When CsTiO6Cl in P312 (+1.2% biaxial strain in the (0001) plane) is calculated with PBEsol, the volume is 15.5 Å³/atom.
When Y2Sc2As3S in Cmmm is calculated with BEEF-vdW, the volume is 22.4 Å³/atom.
We ran r²SCAN+rVV10 on SrPb4 in I4/mmm and found that its volume is 34.8 Å³/atom.
When SrMg5N2Sb2 in I4/mmm is calculated with HSE06, the volume is 18.2 Å³/atom.
We ran PBEsol on hexagonal LiO in P63/mmc, no. 194 (under uniaxial strain of -1.5% in the [11-20] direction) and found that its volume is 7.9 Å³/atom. Experimentally, unstrained LiO (P63/mmc) has a volume of 8.37 Å³/atom (diffraction).
When cubic Mo3Sb in Pm-3n, no. 223 is calculated with WC, the volume is 16.5 Å³/atom.
We ran WC on trigonal In6N2P3As in P3m1, no. 156 and found that its volume is 22.3 Å³/atom.
We ran PET-OMAD-S (machine-learned potential) on tetragonal TiIn3 in I4/mmm, no. 139 and found that its volume is 20.5 Å³/atom.
When rhombohedral As2Ga2AlSb5 in R3m, no. 160 is calculated with PET-OMAD-S (machine-learned potential), the volume is 30.5 Å³/atom.
When ilmenite-type LiNbO3 in R-3, no. 148 is calculated with vdW-DF3-opt1, the volume is 11.0 Å³/atom. When it is measured, the volume is 11.26 Å³/atom (diffraction).
We ran r2SCAN on In2Al2P3Sb in Cm and found that its volume is 25.0 Å³/atom.
When rhombohedral Cd7S6Se in R3m, no. 160 is calculated with r²SCAN+D3(BJ), the volume is 25.5 Å³/atom.
When cubic MgLu3O in Pm-3m, no. 221 (biaxially strained by +3% in the (111) plane) is calculated with PET-OMAD-S (machine-learned potential), the volume is 20.9 Å³/atom.
When Al4NAs3 in Amm2 is calculated with WC, the volume is 19.4 Å³/atom.
When 1T-TaSe2 in P-3m1, no. 164 (under uniaxial strain of +2% in the [1-100] direction) is calculated with HSE06+D3(BJ), the volume is 20.5 Å³/atom. As measured, unstrained TaSe2 (P63/mmc) has a volume of 21.67 Å³/atom (diffraction).
We ran r²SCAN+SOC on rhombohedral ordered Si2.5Ge1.5C in R3m, no. 160 (at 8 GPa) and found that its volume is 15.4 Å³/atom.
We ran rVV10 on monoclinic MoGaOI4 in C2, no. 5 and found that its volume is 30.5 Å³/atom.
When SiGe5N8 in Cc is calculated with HSE12, the volume is 11.9 Å³/atom.
When orthorhombic ZnPb4SSe4 in Imm2, no. 44 is calculated with LDA, the volume is 25.5 Å³/atom.
We ran HSE06 on K5AuO2S in P4/mmm and found that its volume is 27.8 Å³/atom.
We ran HISS on rhombohedral Cd2Pt3Si in R-3m, no. 166 and found that its volume is 16.4 Å³/atom.
When monoclinic ordered Ti5Al0.5Ga0.5 in C2/m, no. 12 is calculated with PBEsol, the volume is 16.2 Å³/atom.
We ran ωB97X on rhombohedral CsPbBr3 in R-3c, no. 167 (biaxially strained by +3% in the (0001) plane) and found that its volume is 42.3 Å³/atom. When unstrained CsPbBr3 (Pnma) is measured, the volume is 39.66 Å³/atom (293 K, diffraction).
When cubic Mg3PCl3 in Pm-3m, no. 221 is calculated with PET-OMAD-S (machine-learned potential), the volume is 19.9 Å³/atom.